When rhombohedral TaHfVS6 (R-3) (R-3 ordered phase, 100% dissimilar pairs) is calculated with GAM, the total magnetic moment per atom is 0.22 μ_B/atom. When D022 Al3Nb is calculated with LDA, the 589 nm reflectivity is 52.87 %, the refractive index at a wavelength of 589 nm is 4.674, the absorption index k at 589 nm is 2.734, the refractive index at a wavelength of 193 nm is 1.216 and the absorption index k at 193 nm is 3.278. When orthorhombic HgZnCdMgS4 (Pmm2) is calculated with r2SCAN, the heat of formation is -0.92 eV/atom. When hexagonal ScF3 (P63/mmc) (with the lattice vectors of YF3) is calculated with WC, the mh* (harmonic average over directions) is 2.696 m_e. We ran HSE06 on Mg2InBi5 (I4/mmm) and found that its density of states N(E) averaged over approximately EF ± 0.2 eV is 0.471 states/eV per atom, its C13 is 54.08 GPa, its C33 is 33.20 GPa and its C44 is 0.69 GPa. We ran LDA on trigonal Er2CF2 (P-3m1) and found that its calculated Eg is 0.00 eV. We ran r2SCAN+D3(BJ)-ATM on tetragonal Sn2Cu2Y (P4/nmm) (under biaxial strain of -2% in the (001) plane) and found that its average volume per atom is 19.7 Å³ per atom. When tetragonal ZnSc2Sb4 (P-4m2) is calculated with SCAN, the density of states N(E) averaged over approximately EF ± 0.2 eV is 0.327 states/eV per atom. We ran HSE06 on orthorhombic RhLi2Cs2O4 (Immm) (biaxially strained by +3% in the (001) plane, cell otherwise fixed) and found that its total magnetic moment per atom is 0.11 μ_B/atom. When PbCd3Se2S2 (P1) (Cm order with 64% unlike pairs) is calculated with PBEsol, the average volume per atom is 27.0 Å³ per atom. When MgLa2ZrO6 (R-3) is calculated with PBEsol, the absorption index k at 193 nm is 1.068. We ran mBEEF on triclinic C4H6N4O3S2 (P-1) (biaxially strained by -1.5% in the (100) plane, cell otherwise fixed) and found that its calculated lowest direct band-gap energy E_dir is 3.722 eV. We ran r2SCAN+rVV10 on C2H7N3S2 (P-1) and found that its average electron effective mass is 1.58 m_e. When Na2BiSbO4 (C2) is calculated with PBEsol, the lowest optical phonon frequency at Γ (imaginary shown as negative) is 70.61 cm-1. When tetragonal CuRbC2 (P42/mmc) is calculated with PBEsol, the average volume per atom is 24.5 Å³ per atom. Experiment gives it a volume of 25.13 Å³/atom (diffraction). When orthorhombic Al5Ni2Nd (Immm) is calculated with MACE-MPA-0 (machine-learned potential), the average volume per atom is 16.9 Å³ per atom. When Pt3Rh3Al2 (Pmmm) is calculated with HSE06, the heat of formation is -0.75 eV/atom. We ran LDA on orthorhombic Zn2Be2STe3 (Pmm2) (pressure: 2 GPa) and found that its average electron effective mass is 0.20 m_e. When monoclinic Ni2V3 (C2/c) is calculated with r2SCAN+rVV10, the heat of formation is -0.04 eV/atom. When rhombohedral Zn4S3Te (R3m) (pressure: 6 GPa) is calculated with HSE06, the (V − V0)/V0 is -7.397 %. When orthorhombic V6ZrHfGe4 (Amm2) (under biaxial strain of +1.2% in the (001) plane) is calculated with HISS (remark: doubtful: the average over energy may be far from the value at the Fermi level itself, and can even change the other way), the density of states N(E) averaged over approximately EF ± 0.4 eV is 0.265 states/eV per atom. We ran HSE06+D3 on orthorhombic Ga2Te5 (Cmc21) (+0.8% uniaxial strain parallel to [100]) and found that its calculated lowest direct band-gap energy E_dir is 1.432 eV. Measurements on Ga2Te5 (I4/m) find a smallest direct gap of 1.36 eV (film, optical absorption corrected for scattering). We ran r2SCAN on monoclinic Ga2Sr3As4 (C2/c) (under biaxial strain of -1.6% in the (100) plane) and found that its calculated Eg is 1.10 eV. We ran v2-sregTM on CoIrAl (F-43m) (spins parallel) and found that its density of states N(E) averaged over approximately EF ± 0.4 eV is 0.655 states/eV per atom, its spin polarization near EF is -54.08 % and its largest atomic spin magnetic moment is 1.888 Bohr magnetons. When orthorhombic WHf2Si2Ge (Cmmm) is calculated with LDA, the calculated Eg is 0.00 eV. When monoclinic Zr2WSe3Te3 (Cm) (pressure: 4 GPa) is calculated with rVV10, the B0 is 60 GPa. We ran SevenNet-0 (machine-learned potential) on B1 InN and found that its average volume per atom is 13.1 Å³ per atom. As measured, InN (P63mc) has a volume of 15.39 Å³/atom (diffraction). We ran r2SCAN on BaSrRu2O6 (Imm2) (+1.5% uniaxial strain along [001], other dimensions held) and found that its density of states N(E) averaged over approximately EF ± 0.2 eV is 0.261 states/eV per atom, its spin polarization near EF is -78.98 %, its largest atomic spin magnetic moment is 1.418 Bohr magnetons, its strain energy per atom is 2.353 meV per atom and its applied uniaxial stress (σ > 0 for tension) is 4.380 GPa. We ran MACE-MPA-0 (machine-learned potential) on tetragonal AlPtCoTi (P4222) (remark: without LO-TO splitting) and found that its highest optical phonon frequency at Γ is 347 cm-1. We ran r2SCAN+SOC on monoclinic Ag3Au4Zr2 (C2/m) and found that its density of states N(E) averaged over approximately EF ± 0.2 eV is 0.393 states/eV per atom. We ran optB86b-vdW on La2Pd4Al3Si (P-4m2) (remark: doubtful: it includes the strain energy of another functional's geometry) and found that its heat of formation is -0.87 eV/atom. We ran PBEsol on tetragonal RuW4Ta5 (P4/mmm) and found that its lowest optical phonon frequency at Γ (imaginary shown as negative) is 45.59 cm-1.